Calculated properties

gupeiite (triiron silicide) by optPBE-vdW → density of states within about 0.4 eV of the Fermi level 0.912 states/eV per atom, spin polarisation near the Fermi level 7.43 %, largest spin moment on one atom 2.503 μB; vs expt.: ordered moment = 2.4 μB (for Fe)